{"formula": "PdLuLiGe", "sg": "F-43m", "xc": "DFT-HSE06", "formation energy [eV atom⁻¹]": -0.84}
{"formula": "Ni4VHf3", "sg": "P4/mmm", "xc": "DFT-r2SCAN", "magnetization M [μB per atom]": 0.30}
{"formula": "AuScSe2", "sg": "P3m1", "xc": "DFT-HSE06", "calculated energy band gap [eV]": 1.70}
{"formula": "Ga3In3Se4Te2", "case": "isolated sheet", "xc": "DFT (LDA)", "remark": "doubtful: it includes the strain energy of another functional's geometry", "formation energy [eV atom⁻¹]": -0.37}
{"formula": "In2Zn2As2SeS", "sg": "Pm", "case": "+2.25% shear strain between [100] and [010]", "xc": "DFT-r2SCAN", "calculated smallest valence-to-conduction band gap at the same k-point [eV]": 0.521}
{"formula": "PtRuBaO6", "sg": "P-31m", "xc": "DFT-PBEsol", "average volume per atom [Å³ per atom]": 14.8}
{"formula": "3R-tantalum disulfide", "case": "+1% uniaxial strain along [1-100]", "xc": "r2SCAN+D3(BJ)", "average volume per atom [Å³ per atom]": 19.5, "observed": "unstrained TaS2 (Fmm2): volume 35.06 Å³/atom (diffraction)"}
{"formula": "NiBaS2O8", "sg": "R-3", "case": "on the lattice of BaNiSe2O8", "xc": "DFT-HSE06", "magnetization M [μB per atom]": 0.17}
{"formula": "AgLa3O6", "sg": "P2/m", "xc": "r2SCAN+rVV10", "calculated smallest valence-to-conduction band gap at the same k-point [eV]": 1.484}
{"formula": "NiLaAs2", "sg": "P4/nmm", "case": "+1% biaxial strain in the (001) plane", "xc": "DFT-HSE06", "calculated energy band gap [eV]": 0.00}
{"formula": "InAlB2P4", "sg": "I-42m", "xc": "LAK", "average volume per atom [Å³ per atom]": 17.2}
{"formula": "ScPS2Se2", "sg": "P1", "xc": "TASK", "conduction-band effective mass [m0]": 1.02}
{"formula": "C18H15BrF3NO", "sg": "P1", "xc": "r2SCAN+D3(BJ)", "calculated energy band gap [eV]": 3.77}
{"formula": "B4NP2As", "sg": "P3m1", "case": "at 7.5 GPa", "xc": "HSE03+SOC", "calculated smallest valence-to-conduction band gap at the same k-point [eV]": 0.418}
{"formula": "SbAs3Te6", "sg": "P21/m", "case": "+2.4% biaxial strain in the (001) plane", "xc": "DFT-r2SCAN", "reciprocal of the direction-averaged inverse hole effective mass [m0]": 0.447, "energy difference ΔE with respect to the unstrained lattice [meV atom⁻¹]": 4.363, "average in-plane stress (tensile positive) [GPa]": 0.884}
{"formula": "In2AgAu2Ni3", "sg": "Amm2", "xc": "PET-OMat-S (machine-learned potential)", "remark": "without LO-TO splitting", "maximum zone-center phonon frequency (no LO-TO splitting) [1/cm]": 199}
{"formula": "1T-hafnium diselenide", "case": "+3% uniaxial strain along [0001]", "xc": "r2SCAN+D3(BJ)", "average volume per atom [Å³ per atom]": 25.8}
{"formula": "Al2CdZnCu4Te8", "sg": "Amm2", "case": "+1% biaxial strain in the (001) plane", "xc": "SevenNet-0 (machine-learned potential)", "energy difference ΔE with respect to the unstrained lattice [meV atom⁻¹]": 0.582, "average in-plane stress (tensile positive) [GPa]": 0.329}
{"formula": "Ir2MgC6", "sg": "Cmmm", "xc": "DFT-r2SCAN", "formation energy [eV atom⁻¹]": 1.94}
{"formula": "aluminum monosulfide", "sg": "P-3m1", "xc": "PET-OMAD-S+D3(BJ) (machine-learned potential)", "shear modulus (VRH average) [GPa]": 24.13, "VRH Young's modulus [GPa]": 59.94, "C11 [GPa]": 107.3, "C12 [GPa]": 27.94, "C13 [GPa]": 12.44, "C33 [GPa]": 53.30}
{"formula": "BiSn2Au", "sg": "R-3m", "xc": "DFT-r2SCAN", "formation energy [eV atom⁻¹]": 0.10}
{"formula": "C2H9N11O8", "sg": "C2/c", "case": "at 1.5 GPa", "xc": "DFT (LDA)", "reciprocal of the direction-averaged inverse hole effective mass [m0]": 4.587}
{"formula": "MgCaGe", "sg": "P-62m", "case": "+0.8% uniaxial strain along [0001]", "xc": "DFT-r2SCAN", "strong optical absorption onset E_onset at 10 μm⁻¹ [eV]": 1.558, "optical reflectance for 589 nm light [%]": 57.90, "index of refraction n for 589 nm light": 4.741, "optical extinction coefficient at a wavelength of 589 nm": 3.476, "index of refraction n for 193 nm light": 0.917, "optical extinction coefficient at a wavelength of 193 nm": 1.901}
{"formula": "Ca2MnWO6", "sg": "P21/c", "xc": "DFT-PBEsol", "largest on-site spin moment [Bohr magnetons]": 4.274, "observed": "ordered moment 4.91 μB (for Mn, 1.9 K, neutron powder diffraction)"}